SnC (tin carbide) (space group Imm2) | rev-vdW-DF2 | density ρ 6.075 g/cm^3 | mean nearest-neighbour (NN) spacing 2.023 Å | lattice parameter a 2.867 Å | b-axis lattice constant 3.502 Å | c 21.35 Å | average distance from the Sn site to its first coordination shell 2.262 Å
Sn (space group Ia-3) | PBEsol | density ρ 6.269 g/cm^3 | mean nearest-neighbour (NN) spacing 2.853 Å | lattice parameter a 7.953 Å | minimum Sn–neighbor distance d_min 2.853 Å [measured: Sn (white tin, I41/amd): density 7.3 g/cm³ (293 K)]
VZrSi2 (space group Pmc21) | PBE | density ρ 5.247 g/cm^3 | mean nearest-neighbour (NN) spacing 2.511 Å | lattice parameter a 3.715 Å | b-axis lattice constant 5.087 Å | c 6.643 Å | average distance from the V site to its 7 nearest neighbors 2.667 Å
Ga3AlCdMgS8 (space group R3m) | PBEsol | density ρ 3.835 g/cm^3 | mean nearest-neighbour (NN) spacing 2.436 Å | lattice parameter a 7.285 Å | c 17.79 Å | average distance from the S site to its 4 nearest neighbors 2.451 Å
GaBiSnTe4 (space group R3m) | rev-vdW-DF2 | density ρ 6.923 g/cm^3 | mean nearest-neighbour (NN) spacing 3.014 Å | lattice parameter a 4.312 Å | c 40.57 Å | average distance from the Ga site to its 6 nearest neighbors 2.967 Å
Zn3N2O8 (space group P21/c) | PBEsol | density ρ 4.567 g/cm^3 | mean nearest-neighbour (NN) spacing 1.521 Å | lattice parameter a 4.628 Å | b-axis lattice constant 8.828 Å | c 7.767 Å | conventional-cell β 126.2 deg
Sn2TiN4 (space group I-42d) | PBE | density ρ 5.480 g/cm^3 | mean nearest-neighbour (NN) spacing 1.970 Å | lattice parameter a 7.458 Å | c 7.437 Å | average distance from the Sn site to its 4 nearest neighbors 2.071 Å
SnS2 (tin disulfide) (space group P6222) | PBEsol | density ρ 2.857 g/cm^3 | mean nearest-neighbour (NN) spacing 2.412 Å | lattice parameter a 6.909 Å | c 7.712 Å | average distance from the Sn site to its 4 nearest neighbors 2.412 Å [measured: SnS2 (P-3m1): density 4.5 g/cm³ (288 to 298 K)]
Hf2Pb2P3Cl3 (space group P-6m2) | PBE | density ρ 6.987 g/cm^3 | mean nearest-neighbour (NN) spacing 2.722 Å | lattice parameter a 6.324 Å | c 6.660 Å | average distance from the Hf site to its 7 nearest neighbors 2.657 Å
Sn3C2Ge (space group I-4m2) | PBE | density ρ 6.163 g/cm^3 | mean nearest-neighbour (NN) spacing 2.319 Å | lattice parameter a 3.846 Å | c 16.49 Å | average distance from the Sn site to its first coordination shell 2.270 Å
ZnCd3O4 (space group P-43m), +0.75% uniaxial strain along [001] | r2SCAN | density ρ 6.369 g/cm^3 | mean nearest-neighbour (NN) spacing 2.067 Å | shortest Cd nearest-neighbour distance 2.204 Å | maximum first-shell Cd–neighbour separation r_max 2.204 Å | mean transverse normal strain -0.355 %
InB2Sb3 (space group P3m1) | PBE | density ρ 5.926 g/cm^3 | mean nearest-neighbour (NN) spacing 2.401 Å | lattice parameter a 3.620 Å | c 12.38 Å | average distance from the B site to its 4 nearest neighbors 2.255 Å
Co2RhPt (space group P2/m) | PBEsol | density ρ 13.26 g/cm^3 | mean nearest-neighbour (NN) spacing 2.450 Å | lattice parameter a 2.601 Å | b-axis lattice constant 4.318 Å | c 4.637 Å | conventional-cell β 91.23 deg
SiGe (space group I-4m2) | LDA | density ρ 5.104 g/cm^3 | mean nearest-neighbour (NN) spacing 2.548 Å | lattice parameter a 4.912 Å | c 2.717 Å | average distance from the Ge site to its 6 nearest neighbors 2.604 Å
antiperovskite AlMn3N | PBEsol | density ρ 6.556 g/cm^3 | mean nearest-neighbour (NN) spacing 2.022 Å | lattice parameter a 3.735 Å | average distance from the Mn site to its 2 nearest neighbors 1.868 Å [measured: a = 3.854 Å (polycrystal, 298 K, XRD)]
TiSb (titanium monoantimonide) (space group P63/mmc) | PBE | density ρ 6.452 g/cm^3 | mean nearest-neighbour (NN) spacing 2.774 Å | lattice parameter a 3.973 Å | c 12.77 Å | average distance from the Sb site to its 6 nearest neighbors 2.796 Å
SnIn2PdAu4 (space group Pmm2) | PBEsol | density ρ 13.22 g/cm^3 | mean nearest-neighbour (NN) spacing 2.754 Å | lattice parameter a 3.423 Å | b-axis lattice constant 4.313 Å | c 10.57 Å | average distance from the Pd site to its 7 nearest neighbors 2.839 Å
Cr3Si4As2 (space group C222) | PBEsol | density ρ 6.088 g/cm^3 | mean nearest-neighbour (NN) spacing 2.484 Å | lattice parameter a 4.493 Å | b-axis lattice constant 7.778 Å | c 6.526 Å | average distance from the Cr site to its 10 nearest neighbors 2.569 Å
ErMg2 (space group P63/mmc) | PBEsol | density ρ 4.574 g/cm^3 | mean nearest-neighbour (NN) spacing 3.166 Å | lattice parameter a 6.074 Å | c 9.812 Å | average distance from the Er site to its 16 nearest neighbors 3.585 Å [measured: a = 5.971, c = 9.68 Å (4 K, neutron powder diffraction)]
Zn3CTe (space group Pmmm) | LDA | density ρ 6.691 g/cm^3 | mean nearest-neighbour (NN) spacing 2.163 Å | lattice parameter a 3.367 Å | b-axis lattice constant 3.838 Å | c 6.448 Å | average distance from the Te site to its 4 nearest neighbors 2.707 Å
NiCoMoSi6 (space group I4mm) | PBEsol | density ρ 5.178 g/cm^3 | mean nearest-neighbour (NN) spacing 2.320 Å | lattice parameter a 3.616 Å | c 18.74 Å | average distance from the Mo site to its 8 nearest neighbors 2.588 Å
SnSrP (space group P-6m2) | PBE | density ρ 4.611 g/cm^3 | mean nearest-neighbour (NN) spacing 2.999 Å | lattice parameter a 4.755 Å | c 4.364 Å | average distance from the Sn site to its 3 nearest neighbors 2.746 Å
antifluorite sodium selenide (space group Fm-3m) | r2SCAN | density ρ 2.675 g/cm^3 | mean nearest-neighbour (NN) spacing 2.932 Å | lattice parameter a 6.770 Å | average distance from the Na site to its 4 nearest neighbors 2.932 Å [measured: density 2.62 g/cm³ (298 K), a = 6.823 Å (antifluorite)]
AlBNSb (space group Pmm2) | PBEsol | density ρ 5.021 g/cm^3 | mean nearest-neighbour (NN) spacing 1.886 Å | lattice parameter a 2.762 Å | b-axis lattice constant 3.791 Å | c 5.481 Å | average distance from the Sb site to its 2 nearest neighbors 2.409 Å